DFT results

Formula; Space group; Case; Method; Remark; Result; measured
IrCo6Pt; #187; neutral cobalt vacancy (site 1 of 2), simulation box of 24 atoms; hybrid DFT (HSE06); -; "N(E) within ~0.4 eV of EF 0.329 states/eV per atom; spin polarization near EF -38.24 %; maximum atom-resolved spin moment 2.244 μ_B"; -
tetragonal SrCuO2; -; -; hybrid DFT (HSE06); -; N(E) within ~0.4 eV of EF 0.141 states/eV per atom; -
Mn6CN2; #162; neutral nitrogen interstitial, 27-atom cell, μi = μi(pure element); WC; doubtful: it includes the strain energy of another functional's geometry; formation energy E_f -0.51 eV; -
GdCd2; P6/mmm; Lu substituting for Gd, 25% Lu; hybrid DFT (HSE06); -; "N(E) within ~0.4 eV of EF 0.501 states/eV per atom; spin polarization near EF 16.42 %; total magnetic moment per cell 23.38 μ_B; maximum atom-resolved spin moment 7.469 μ_B"; -
MgTiZn; #129; -; BEEF-vdW; -; N(E) within ~0.4 eV of EF 0.773 states/eV per atom; -
CoCuIn3(11-20) slab; #156; 4.4 Å slab; DFT (r2SCAN); -; workfunction 4.23 eV; -
RbCu2I3; #62; cesium incorporated on the rubidium sublattice, 1-in-8 replacement; DFT-PBEsol; -; ΔE_sub -0.15 eV; -
1T-TiTe2; -; -; HSE06+D3(BJ); -; N(E) within ~0.4 eV of EF 0.322 states/eV per atom; -
RuPt; P4/nmm; (110) surface, 7.6 Å film; r2SCAN+D3(BJ)-ATM; -; workfunction 5.29 eV; -
Co3Ni; Pmmn; -; HSE12s; doubtful: the cells may be in different spin or electronic states, so their differences needn't come from the stated change; magnetic moment 1.76 μB/atom; -
Cd2Ta2O7; #12; -; DFT (r2SCAN); -; "lowest photon energy hν with α ≥ 10 μm⁻¹ 4.533 eV; reflectivity R(λ = 589 nm) 11.11 %; n at 589 nm 2.000; imaginary part of the refractive index at 589 nm 0.000; n at 193 nm 2.240; imaginary part of the refractive index at 193 nm 0.719"; -
Cu2ZnI4(1 0 1) slab; #121; 21.3 Å slab; hybrid DFT (HSE06); -; calculated smallest direct gap 3.233 eV; Cu2ZnI4 (I-42m): band gap = 3.1 eV (film, optical absorption)
AgCuAl3(1 1 0) slab; #107; 4.0 Å slab; hybrid DFT (HSE06); doubtful; N(E) within ~0.2 eV of EF 0.349 states/eV per atom; -
TiIr; -; (010) film, about 8 Å thick ({110} on the underlying tetragonal axes); DFT-PBEsol; -; workfunction 4.42 eV; -
TaV3Te8; R-3m; sheet, 1 layer; PBEsol+DMFT; -; calculated bandgap 0.00 eV; -
SrAuCuSi2; #119; zinc incorporated on the copper sublattice, 1-in-5 replacement; hybrid DFT (HSE06); doubtful: it includes the strain energy of another functional's geometry; ΔE_sub -0.09 eV; -
SrMg2Sn2(1 0 0) slab; #129; 9.5 Å slab; DFT-PBEsol; -; N(E) within ~0.2 eV of EF 0.293 states/eV per atom; -
AgZn4(1 1 0) slab; #71; 9.2 Å slab; DFT-PBEsol; -; N(E) within ~0.2 eV of EF 0.298 states/eV per atom; -
VW2Si6; C222; -; DFT-PBEsol; -; formation energy -0.47 eV atom⁻¹; -
In2Ga5As2Sb5; Imm2; neutral Ga vacancy (site 2 of 3), 28-atom cell, from the pure elements; MACE-MPA-0 (machine-learned potential); -; formation energy E_f 1.77 eV; -
PbCd3SeTe3; #25; neutral antisite selenium on the tellurium sublattice (next to 3 Cd and 1 Pb), simulation box of 32 atoms; DFT (r2SCAN); -; "calculated largest energy gap near the Fermi level 1.457 eV; calculated HOMO-LUMO gap 1.457 eV"; -
skutterudite EuFe4P12; -; chromium incorporated on the iron sublattice, 1-in-8 replacement; MACE-MPA-0 (machine-learned potential); -; ΔE_sub 1.05 eV; -
chalcopyrite CdSiP2; -; platinum incorporated on the cadmium sublattice, 1-in-10 replacement; hybrid DFT (HSE06); -; ΔE_sub 0.28 eV; -
kesterite-type Cu2ZnGeS4; -; gallium incorporated on the copper sublattice (site 1 of 2), 1-in-8 replacement; DFT (r2SCAN); doubtful: two programs disagree under PBEsol; mean dopant-site bond length (CN = 4) 2.309 Å; -
Au4Ag3Sn2; #12; -; DFT-PBEsol; without LO-TO splitting; maximum zone-center phonon frequency (no LO-TO splitting) 143 1/cm; -
MgSc2B6; P6/mmm; (10-10) surface, 14.0 Å film; mBEEF; -; workfunction 3.89 eV; -
Sb2Te3Se2; Cm; -; rev-vdW-DF2; -; B0 14 GPa; -
PdNi4; -; (110)-oriented film, around 9 Å thick, {100} surface in the parent cubic setting, substitutional Au on the outermost Pd sites; DFT (r2SCAN); -; workfunction 4.99 eV; -
Y2O3; -; (001)-oriented film, ≈13 Å thick, Y → Lu substitution at the outermost Y sites; v2-sregTM; -; calculated bandgap 2.99 eV; -
In2S2Se; -; neutral S vacancy in a sheet, 35-atom cell; BEEF-vdW; doubtful; workfunction 5.43 eV; -
Sr2Pd2Ga; #71; -; DFT (LDA); -; formation energy -0.73 eV atom⁻¹; -
Bi2Sb4SeTe8; #12; 2D sheet, 1-layer; HSE06+D3(BJ); -; CBM depth below vacuum 4.24 eV; -